First-principles data

Rb3AuGe4 in Pmmn; r²SCAN; mean atomic volume: 33.2 Å^3/atom; vs observed: volume 32.68 Å³/atom (diffraction)
RhRu₅ in Cmmm; r²SCAN; Debye characteristic temperature from elastic data: 563.8 K
GdCuO₂ in P6₃/mmc; r²SCAN (remark: doubtful); hole effective mass (harmonic mean over directions): 1.375 m_e
NbW₂Mo₃Co₇ in R3m, (0001) in-plane biaxial strain of -2.4%; PET-OMat-S (machine-learned potential); mean atomic volume: 12.5 Å^3/atom
BaPbZr₂O₆ in Amm2; revTPSS (remark: doubtful); CBM effective mass: 0.68 m_e
BaMgAuSi2 in I-4m2; r²SCAN+rVV10; mean atomic volume: 21.7 Å^3/atom
CaSO₄ in I4₁/a; AM05 (remark: doubtful); CBM effective mass: 1.08 m_e
Al₃Cu₂Co₂ in C2/m; LDA; calculated electronic band gap: 0.00 eV
CaAu₂ in P6/mmm; r²SCAN; density of states within about 0.2 eV of the Fermi energy: 0.285 states/eV per atom; G_VRH: 16.36 GPa; Young's modulus E in the Hill approximation: 45.42 GPa; elastic stiffness c11: 132.3 GPa; elastic stiffness c12: 114.5 GPa; elastic stiffness c13: 37.28 GPa
Ag₅Zn₂ in I4/mmm; GGA-PBEsol; mean atomic volume: 15.8 Å^3/atom
Cd₆STe₅ in P3m1; GGA-PBEsol; extinction coefficient κ (λ = 193 nm): 2.044
layered LiCrO₂, AFM, alternating (101̄1) planes; PBE0; calculated electronic band gap: 5.51 eV